Computed values

crystal & space group & functional & result & observed \\
\hline
Sr2CO4 & Pnma & r2SCAN & formation energy -2.55 eV per atom & - \\
tetragonal FeLa₃N₅ & I4/mcm & r2SCAN & maximum atomic magnetic moment μ_max 1.26 μB; spontaneous magnetization 0.00 T; magnitude of the spin polarization at the Fermi level 0.0 %; E(lowest non-FM order) − E(FM) -41.1 meV per magnetic atom & - \\
monoclinic F₆MgSn₂ & C2/c & PBE & ρ 3.22 g/cm3; cohesive energy 4.31 eV per atom & - \\
MnPt3O6 & Cmmm & PBEsol & ρ 10.87 g/cm3 & - \\
Li2Zr6Ru3Cl6 & R-3 & r2SCAN+rVV10 & volume 19.9 Å³ per atom & - \\
tetragonal Bi₂ClO₄Yb & P4/mmm & r2SCAN & maximum atomic magnetic moment μ_max 0.91 μB; spontaneous magnetization 0.00 T; E(lowest non-FM order) − E(FM) -3 meV per magnetic atom & saturation moment per atom = 0.225 μB (tetragonal P4/mmm, powder, in a saturating field, 0.4 K, isothermal magnetization up to 70 kOe) \\
orthorhombic O₄Rb₂Ru & Pnma & a test of r2SCAN's magnetic order (no splitting calculated) & average altermagnetic spin splitting (HSE06) 0.000 eV & - \\
tetragonal Na3PS4 & P-421c & r2SCAN+rVV10 & volume 20.8 Å³ per atom & volume = 21.44 Å³/atom (300 K, diffraction) \\